Simulation summary

Gd₂CuTiO₆ in P-1, triclinic by r2SCAN+U -> cell volume per atom 12 A^3/atom
tellurium(IV) oxide in P-42₁m, tetragonal, element: O by harmonic phonons in HSE06+D3 (as a correction to r2SCAN+rVV10's) -> lowest HSE06 optical phonon frequency at Γ (negative if imaginary) 97 cm⁻¹, highest Γ-point phonon frequency without LO-TO splitting (HSE06) 819 cm⁻¹, phonon ω_min over cell-doubling q (HSE06, < 0 if imaginary) 31 cm⁻¹, HSE06 imaginary soft-mode frequency (most negative value, 0 if none) 0 cm⁻¹, highest phonon wavenumber from the HSE06 hybrid functional 842 cm⁻¹, mean phonon wavenumber at the HSE06 level 339 cm⁻¹; vs experiment: TeO2 (alpha-TeO2 tetragonal, P41212): highest zone-centre phonon 784 cm⁻¹ (single crystal, polarized Raman)
Ti₂FeNiSn₂ in P-4m2, tetragonal, (110) surface by r²SCAN -> γ_surf 1.7 J m-2
nickel ditelluride in Pnma, orthorhombic by PBEsol -> ΔE_f -0.2 eV per atom; vs experiment: NiTe2 (P-3m1): formation enthalpy -21 kcal/mol (298 K)
oxygen difluoride in Aea2, orthorhombic by HSEsol -> computed energy gap 6.4 eV
Li₂Ni₉Si₃O₁₆ in Cm, monoclinic by r²SCAN -> mass per unit volume 5.43 g/cc, formation energy with respect to competing phases 30 meV per atom, cohesion energy 5.31 eV per atom
Mo₃C₂ in C2/m, monoclinic, (130) surface by LDA -> work function φ 4.6 eV
germanium disulphide in C2/c, monoclinic by optB86b-vdW -> cell volume per atom 25 A^3/atom; vs experiment: GeS2 (I-42d): volume 22.88 Å³/atom (diffraction)
YOI in P4/nmm by r2SCAN+rVV10 -> ΔE_f -3.0 eV per atom
Li₄Ag₂PoTe₂ in P-3m1, trigonal by r2SCAN+D4 -> computed minimum vertical gap between the valence and conduction bands 0.19 eV
ZnAl₂SiN₄ in Pmn2₁, orthorhombic, temperature: 300 by Boltzmann equation in PET-MAD, on a structure that the potential relaxed and DFT didn't -> off-diagonal fraction κ_OD/κ_L at room temperature (phonon Boltzmann transport, MLFF) 0.37 %, Γ_4ph/Γ_total of heat-carrying modes (300 K, BTE, ML potential) 2.4 %, MLIP-BTE mean free path Λ_50 at 50% thermal conductivity accumulation at room temperature 354.7 nm, lattice contribution to the a-axis thermal conductivity at room temperature (MLFF + BTE) 57.31 W/m·K, lattice thermal conductivity κ_b at room temperature from BTE calculations with an ML potential 61.65 W/m·K, phonon thermal conductivity along the c axis at room temperature from the BTE with an ML potential 61.75 W/m·K
Fe2MnSi in Fm-3m by r²SCAN -> magnetic moment 0.0 μ_B/atom; vs experiment: saturation moment per atom 0.625 μB (isothermal magnetization at 100 K)
Zn₂PdO₃ in P-4m2, tetragonal, temperature: 300 by r²SCAN -> κ_L along the highest-κ direction at room temperature (r2SCAN, BTE) 31.33 W/m·K, κ_L (avg., isotopically pure, 300 K, r2SCAN-BTE) 28.12 W/m·K, proportion of heat-carrying phonon scattering due to four-phonon interactions in an r2SCAN BTE calculation at room temperature 11.0 %, thermal-conductivity-weighted median phonon mean free path at room temperature from r2SCAN BTE calculations 57.9 nm, r2SCAN phonon thermal conductivity in the a direction at room temperature from Boltzmann transport theory 31.33 W/m·K, b-axis lattice thermal conductivity at room temperature from the Boltzmann transport equation with r2SCAN 31.33 W/m·K
K2NiF6 in P63mc by r²SCAN -> mass per unit volume 3.31 g/cc, formation energy with respect to competing phases 5 meV per atom, cohesion energy 3.76 eV per atom
RuN₃F₂ in C2/m, monoclinic, (001) surface by r2SCAN+rVV10 -> γ_surf 0.1 J m-2
Zr₁₁N₁₂ in P-3m1, trigonal by r²SCAN -> cell volume per atom 12 A^3/atom
rock-salt magnesium monosulfide by r2SCAN+U+rVV10 -> mass per unit volume 2.68 g/cc; vs experiment: density 2.66 g/cm³ (NaCl type)
Fe₂PdPt in P4/mmm, tetragonal by PBEsol -> intrinsic (phonon-limited) resistivity along the easy transport direction at room temperature 3.32 μΩ·cm, average transport spin polarization P (phonon scattering only) 83 %, magnitude of the mean phonon-limited current spin polarization 83 %, maximum spin polarization of the phonon-limited current over all directions 84 %
Sr3Bi4O9 in Cc, temperature: 300 by r²SCAN -> κ_L along the highest-κ direction at room temperature (r2SCAN, BTE) 1.06 W/m·K, κ_L (avg., isotopically pure, 300 K, r2SCAN-BTE) 0.95 W/m·K, proportion of heat-carrying phonon scattering due to four-phonon interactions in an r2SCAN BTE calculation at room temperature 20.8 %, thermal-conductivity-weighted median phonon mean free path at room temperature from r2SCAN BTE calculations 5.3 nm, r2SCAN phonon thermal conductivity in the a direction at room temperature from Boltzmann transport theory 1.06 W/m·K, b-axis lattice thermal conductivity at room temperature from the Boltzmann transport equation with r2SCAN 0.93 W/m·K
Ga3Al5O12 in R3, temperature: 300 by r²SCAN -> lattice contribution to the c-axis thermal conductivity at room temperature from Boltzmann transport theory at the r2SCAN level 15.89 W/m·K
BaAu₂ in P6/mmm, hexagonal by r²SCAN -> magnetic moment 0.0 μ_B/atom
wolframite-type magnesium wolframate by r2SCAN+U -> magnetic moment 0.0 μ_B/atom
CdTiMoO₆ in P3, trigonal by r2SCANh -> computed energy gap 3.8 eV
BeTaN2 in P63mc by r²SCAN (remark: the magnetic order is undecided) -> magnetic moment 0.2 μ_B/atom